Calculated properties

Task: estimate the r2SCAN result for Ag₂HgSiSeS₃ (Cm).
Answer: bulk modulus B 52.7 GPa

Task: estimate the r2SCAN+rVV10 result for C₆H₈Cu₂I₂N₂ (P1̄).
Answer: bulk modulus B 14.7 GPa

Task: estimate the r2SCAN result for Sr₃Cu₂O₇ (I4/mmm).
Answer: bulk modulus B 126 GPa

Q: What does r2SCAN give for VPd₃Pt₄ (C2/m)?
A: The bulk modulus B is 228 GPa.

Q: What does r2SCAN give for Al3TiN4 (Pm-3m)?
A: The bulk modulus B is 272 GPa.

Task: estimate the r2SCAN result for La₂MnRh₄As₃ (P4̄m2).
Answer: bulk modulus B 139 GPa

Task: estimate the r2SCAN result for Ba₈SrB₆N₁₂ (Pm3̄m).
Answer: bulk modulus B 67.8 GPa

Q: What does r2SCAN give for CuAlSeS (I2₁2₁2₁)?
A: The bulk modulus B is 79.6 GPa.

Q: What does r2SCAN give for La₆AlBi (P4/mmm)?
A: The bulk modulus B is 41.3 GPa.

Q: What does r2SCAN give for apatite-type Ca₅V₃O₁₂Cl?
A: The bulk modulus B is 71.8 GPa.

Q: What does r2SCAN give for Ca₁₀(PO₄)₆Te (P3̄)?
A: The bulk modulus B is 86.1 GPa.

Task: estimate the r2SCAN+rVV10 result for Sn4GeTe5 (R-3m).
Answer: bulk modulus B 48.4 GPa
As measured, Sn0.8Ge0.2Te (alloy, Fm-3m) has a bulk modulus of 36.89 GPa (diamond-anvil synchrotron X-ray diffraction at room temperature).

Q: What does r2SCAN+rVV10 give for Y7RhBr12 (R-3)?
A: The bulk modulus B is 17.9 GPa.

Task: estimate the r2SCAN result for W₃TeO₁₂ (P1).
Answer: bulk modulus B 55.3 GPa

Task: estimate the r2SCAN+rVV10 result for Ag₂HgSnTe₂Se₂ (C2).
Answer: bulk modulus B 36.1 GPa

Task: estimate the r2SCAN+rVV10 result for Dy(OH)₂Cl (P2₁/m).
Answer: bulk modulus B 45.6 GPa

Task: estimate the r2SCAN+rVV10 result for La₄GeSb₂ (I4̄2d).
Answer: bulk modulus B 50.7 GPa

Q: What does r2SCAN give for La₃SiO₂N₃ (Fmm2)?
A: The bulk modulus B is 143 GPa.

Q: What does r2SCAN+rVV10 give for CH₄CsN₃ (Pnma)?
A: The bulk modulus B is 28.2 GPa.

Task: estimate the r2SCAN result for Ag₅SbS₄ (Cmc2₁).
Answer: bulk modulus B 37.1 GPa

Q: What does r2SCAN give for CuInHfS₃ (P2₁/m)?
A: The bulk modulus B is 37.9 GPa.

Q: What does r2SCAN+rVV10 give for HgBeTe₂ (I4̄2d)?
A: The bulk modulus B is 51.6 GPa.

Task: estimate the r2SCAN+rVV10 result for BaSrZnAl (R3m).
Answer: bulk modulus B 17.0 GPa

Task: estimate the r2SCAN result for Bi₃(TeO₆)(BO₃) (P6₃).
Answer: bulk modulus B 69.9 GPa